We ran r2SCAN on hexagonal Rh₂Nb [P6₃/mmc] and found that its V/N is 15.1 A^3/atom.
We ran r2SCAN on monoclinic ordered Cs₀.₄Li₀.₆I [C2/m] (P = 4 GPa) and found that its V/N is 32.4 A^3/atom.
When monoclinic ZnSn₂Cd₃O₆ [C2] is calculated with PBEsol, the V/N is 16.8 A^3/atom.
When tetragonal dinickel boride [I4/mcm] (P = 8 GPa) is calculated with PET-OMat-S (machine-learned potential), the V/N is 8.5 A^3/atom. When Ni2B (I4/mcm) at ambient pressure is measured, the volume is 8.82 Å³/atom (diffraction).
We ran r2SCAN+rVV10 on orthorhombic PtPd₅Ta₄ [Cmmm] and found that its V/N is 15.7 A^3/atom.
We ran PET-OMAD-S (machine-learned potential) on SrPb5S6 [C2/m] (at 1.5 GPa) and found that its V/N is 25.3 A^3/atom.
We ran HSE06 on rhombohedral CdAuNiSr [R3m] and found that its V/N is 23.8 A^3/atom.
When orthorhombic AuSrP [Cmcm] is calculated with PBEsol, the V/N is 22.4 A^3/atom.
When trigonal LuZnRbBr₆ [P312] is calculated with r2SCAN, the V/N is 35.8 A^3/atom.
We ran LAK on rhombohedral Sr₂OS [R3̄m] and found that its V/N is 22.5 A^3/atom.
When cubic AlIrZrMg [F4̄3m] is calculated with r2SCAN, the V/N is 16.6 A^3/atom.
We ran PBEsol on monoclinic Ag₃ScAs₂O₈ [C2/m] and found that its V/N is 13.1 A^3/atom.
When tetragonal GaZn₂CuTe₄ [I4̄2m] is calculated with HSE06, the V/N is 28.3 A^3/atom.
We ran GFN1-xTB (tight binding) on Nb [Fddd] (remark: doubtful: it relaxed to a cell whose proportions differ from the given one's by over 8%) and found that its V/N is 19.7 A^3/atom. In the lab, Nb (Im-3m) shows a volume of 18.07 Å³/atom (diffraction).
When rhombohedral CoNi₃Nb₂ [R3̄m] (P = 10 GPa) is calculated with optB88-vdW, the V/N is 12.4 A^3/atom.
We ran rVV10 on hexagonal titanium monoselenide [P6̄m2] and found that its V/N is 17.8 A^3/atom. Measurements on TiSe (P63/mmc) find a volume of 17.06 Å³/atom (diffraction).
When tetragonal InTaMg₂ [P4/mmm] is calculated with r2SCAN+SOC, the V/N is 19.4 A^3/atom.
We ran HSEsol+SOC on orthorhombic CoFeMn₂Ba₂P₄ [C222] (P = 9 GPa) and found that its V/N is 15.8 A^3/atom.
When orthorhombic PtZn₂O₄ [Cmmm] is calculated with r2SCAN, the V/N is 11.4 A^3/atom.
When cubic RhScS [F4̄3m] is calculated with LDA, the V/N is 16.3 A^3/atom.
When cubic CdFeCs₂C₆N₆ [Fm3̄m] (P = 4 GPa) is calculated with r2SCAN, the V/N is 18.1 A^3/atom.
We ran HSE06 on tetragonal LiAu₃Y₄ [P4/mmm] and found that its V/N is 23.8 A^3/atom.
We ran HSE06 on Cs2PdF3Cl [Amm2] and found that its V/N is 27.4 A^3/atom.
When cubic TaTlF₆ [Fm3̄m] is calculated with PBEsol, the V/N is 25.7 A^3/atom.